Calculated properties

cubic YTh₃ (space group Pm3̄m)
functional: r2SCAN
volume: 32 Å³/atom

monoclinic Li₄Cl₃Br (space group C2/m)
functional: PET-OMat-S (machine-learned potential)
volume: 18 Å³/atom

orthorhombic AlIn₂GaTe₄ (space group I222)
functional: PET-OMAD-S (machine-learned potential)
volume: 28 Å³/atom

rhombohedral HgZnTe₂ (space group R3m)
functional: RPBE
volume: 35 Å³/atom

Zn4SeSTe2 (space group P-42m)
functional: PBE+D4
volume: 25 Å³/atom

CdO (space group F-43m)
functional: MACE-MPA-0 (machine-learned potential)
volume: 17 Å³/atom
expt.: CdO (Fm-3m): volume = 12.95 Å³/atom (diffraction)

rhombohedral Ag₂ClBr (space group R3̄m)
functional: PBE
volume: 23 Å³/atom

monoclinic Ga₃Sb₂As (space group Cm)
functional: PBEsol
volume: 26 Å³/atom

tetragonal TiTaCo₆ (space group P4/mmm)
functional: SevenNet-0 (machine-learned potential)
volume: 12 Å³/atom

orthorhombic K₂LiAs (space group Cmcm)
functional: PET-OMat-S (machine-learned potential)
volume: 31 Å³/atom

monoclinic Na₂TaNbO₆ (space group C2)
functional: PBE
volume: 14 Å³/atom

monoclinic Ge₄Si (space group C2/m)
functional: PET-OMat-S (machine-learned potential)
volume: 23 Å³/atom

antifluorite lithium telluride (space group Fm3̄m)
functional: PET-MAD-S 1.6+D3(BJ) (machine-learned potential)
volume: 22 Å³/atom
expt.: volume = 22.93 Å³/atom (diffraction)

rhombohedral Hf₈B₃NO₄ (space group R3̄m)
functional: MACE-MPA-0 (machine-learned potential)
volume: 13 Å³/atom

rhombohedral Bi₃Se₄ (space group R3̄m)
functional: r2SCAN+rVV10
volume: 29 Å³/atom
expt.: volume = 29.67 Å³/atom (diffraction)

Zr3Al (space group Pm-3m)
functional: EAM (force field)
volume: 22 Å³/atom
expt.: volume = 21.18 Å³/atom (diffraction)

MgIn2N2 (space group R-3m)
functional: PBE
volume: 15 Å³/atom

Hg2Zn8SeS5Te4 (space group R3m)
functional: PBEsol
remark: doubtful: the k-mesh, or the interpolation on it, may be too coarse
volume: 24 Å³/atom

AlIn2BN4 (space group Cm)
functional: optB88-vdW
volume: 12 Å³/atom

La3YAl4O12 (space group Im-3m)
functional: r2SCAN+D3(BJ)-ATM
volume: 11 Å³/atom

hexagonal nickel(II) telluride
functional: PET-OMat-S (machine-learned potential)
volume: 18 Å³/atom
expt.: volume = 18.15 Å³/atom (diffraction)

tetragonal AlIn (space group P4/mmm)
functional: PBE
volume: 22 Å³/atom

AlN (space group F-43m)
functional: rSCAN
volume: 10 Å³/atom
expt.: AlN (P63mc): volume = 10.43 Å³/atom (diffraction)

orthorhombic Zn₅SeTe₄ (space group Imm2)
functional: PBEsol
volume: 27 Å³/atom